Calculated properties

| crystal | space group | system | functional | remark | computed E$_g$ [eV] | experiment |
|---|---|---|---|---|---|---|
| Ga10Si2O19 | Cmc21 | - | HSE06 | - | 4.11 | - |
| TmCuS2 | Pnma | - | DD-r²SCANH | 4f levels left out | 2.87 | - |
| B20 CoSi | P213 | - | r²SCANh | - | 0.00 | - |
| tetragonal CaMnSi | P4/nmm | - | r2SCAN | - | 0.00 | - |
| CaGa10O16 | R3m | - | HSE06 | - | 3.71 | - |
| triclinic Ga$_{15}$MoSe$_{40}$ | P1 | - | HSE06 | - | 1.15 | - |
| trigonal Au$_2$InGaO$_4$ | P-3m1 | start: HSE06 | G0W0@HSE06 with spin-orbit coupling | - | 1.41 | - |
| orthorhombic BaSiN$_2$ | Cmce | - | HSE06 | - | 4.12 | optical gap 4.1 eV (roughly, at an unstated temperature) |